trigonal ordered CdSe0.5Te0.5 (P3m1, no. 156); DFT-HSE06; calculated min. direct gap: 1.148 eV
rock-salt CaS (Fm-3m), at 0.5 GPa; r2SCAN+D4; calculated min. direct gap: 3.604 eV; vs experiment: CaS (Fm-3m) at ambient pressure: smallest direct gap = 5.3 eV
tetragonal ordered Hf0.5Ti0.5O2 (P4/mmm, no. 123); DFT-r2SCAN; calculated min. direct gap: 1.827 eV
MgZn3O4 (P3m1), -3% uniaxial strain along [0001], other dimensions held; PBE0@PBE; calculated min. direct gap: 3.848 eV; vs experiment: MgZn3O4 (alloy, P63mc): band gap = 3.83 eV (film, optical absorption)
orthorhombic Bi2Se3 (bismuth triselenide) (Pnma, no. 62), -4.5% biaxial strain in the (010) plane; HSEsol; calculated min. direct gap: 0.997 eV; vs experiment: unstrained Bi2Se3 (R-3m): band gap = 0.29 eV
w-boron nitride; DFT-PBEsol; calculated min. direct gap: 8.212 eV; vs experiment: BN (hexagonal (layered), P63/mmc): smallest direct gap = 6.42 eV (film, 300 K, photocurrent excitation spectroscopy)
Sb2Se2Te (R3m); PBE0 (remark: doubtful: the step to a band edge, which was taken from another method's bands, may not hold here); calculated min. direct gap: 0.669 eV
NaCl (common salt); DFT-PBEsol; calculated min. direct gap: 5.024 eV; vs experiment: band gap = 8.8 eV (single crystal, approximate, from Wannier-Mott exciton series limit)
orthorhombic BaSrTi2O6 (BST 50/50) (Amm2, no. 38); DFT-r2SCAN; calculated min. direct gap: 2.537 eV; vs experiment: BaSrTi2O6 (alloy, Pm-3m): smallest direct gap = 3.96 eV (film, optical transmittance)
orthorhombic Sc5In2N7 (Immm, no. 71), Immm order with 48% unlike pairs; DFT (LDA); calculated min. direct gap: 0.832 eV
NaNbO3 (R3m); PW91; calculated min. direct gap: 3.188 eV; vs experiment: NaNbO3 (Pbcm): smallest direct gap = 4.45 eV (295 K, spectroscopic ellipsometry)
orthorhombic Zr2O3S (Pmm2, no. 25); HSE06@PBE; calculated min. direct gap: 3.394 eV